Calculated properties

## Ca2Ru2O7 (Ima2)
DFT (r2SCAN) results
rate of change of the top mode's frequency with pressure: 5.7 cm-1/GPa
Grüneisen parameter γi of the highest-wavenumber mode: 1.09
incompressibility: 156 GPa

## Sr5Sn3 (I4/mcm)
DFT (r2SCAN) results
rate of change of the top mode's frequency with pressure: 5.6 cm-1/GPa
Grüneisen parameter γi of the highest-wavenumber mode: 1.00
minimum mode Grüneisen parameter γ_min (ω ≥ 50 cm-1): -0.1
incompressibility: 28 GPa

## Ca4SmO(BO3)3 (samarium calcium oxyborate) (Cm)
DFT (r2SCAN) results
rate of change of the top mode's frequency with pressure: 5.2 cm-1/GPa
Grüneisen parameter γi of the highest-wavenumber mode: 0.41
minimum mode Grüneisen parameter γ_min (ω ≥ 50 cm-1): -0.1
incompressibility: 107 GPa

## α-gallium(III) oxide (R-3c)
DFT (r2SCAN) results
rate of change of the top mode's frequency with pressure: 4.6 cm-1/GPa
Grüneisen parameter γi of the highest-wavenumber mode: 1.53
minimum mode Grüneisen parameter γ_min (ω ≥ 50 cm-1): 0.6
incompressibility: 234 GPa
experiment: bulk modulus = 220 GPa (powder, synchrotron X-ray diffraction in a diamond-anvil cell)

## 8H-Ba2CrTaO6
r²SCAN+U results
rate of change of the top mode's frequency with pressure: 6.8 cm-1/GPa
Grüneisen parameter γi of the highest-wavenumber mode: 1.25
minimum mode Grüneisen parameter γ_min (ω ≥ 50 cm-1): 0.39
incompressibility: 152 GPa

## BaCu4As2 (R-3m)
DFT (r2SCAN) results
rate of change of the top mode's frequency with pressure: 2.3 cm-1/GPa
Grüneisen parameter γi of the highest-wavenumber mode: 0.95
minimum mode Grüneisen parameter γ_min (ω ≥ 50 cm-1): 0.95
incompressibility: 83 GPa

## Li2CrF6 (P2_1/c)
r²SCAN+U results
rate of change of the top mode's frequency with pressure: 5.1 cm-1/GPa
Grüneisen parameter γi of the highest-wavenumber mode: 0.41
minimum mode Grüneisen parameter γ_min (ω ≥ 50 cm-1): -3.9
incompressibility: 57 GPa

## beta-manganese monoboride
DFT (r2SCAN) results
rate of change of the top mode's frequency with pressure: 3.6 cm-1/GPa
Grüneisen parameter γi of the highest-wavenumber mode: 1.26
minimum mode Grüneisen parameter γ_min (ω ≥ 50 cm-1): 1.26
incompressibility: 268 GPa

## monoclinic scandia
DFT (r2SCAN) results
rate of change of the top mode's frequency with pressure: 4.1 cm-1/GPa
Grüneisen parameter γi of the highest-wavenumber mode: 1.13
minimum mode Grüneisen parameter γ_min (ω ≥ 50 cm-1): -0.3
incompressibility: 188 GPa
experiment: Sc2O3 (Ia-3): bulk modulus = 154 GPa

## CaH4C4O6 (C2221)
DFT (r2SCAN) results
rate of change of the top mode's frequency with pressure: -20.1 cm-1/GPa
Grüneisen parameter γi of the highest-wavenumber mode: -0.32
minimum mode Grüneisen parameter γ_min (ω ≥ 50 cm-1): -1.8
incompressibility: 53 GPa

## full-Heusler Fe2TiSi
DFT (r2SCAN) results
rate of change of the top mode's frequency with pressure: 2.7 cm-1/GPa
Grüneisen parameter γi of the highest-wavenumber mode: 1.90
minimum mode Grüneisen parameter γ_min (ω ≥ 50 cm-1): 1.62
incompressibility: 251 GPa

## Cr3B2 (P4/mbm)
DFT (r2SCAN) results
rate of change of the top mode's frequency with pressure: 4.5 cm-1/GPa
Grüneisen parameter γi of the highest-wavenumber mode: 1.41
incompressibility: 246 GPa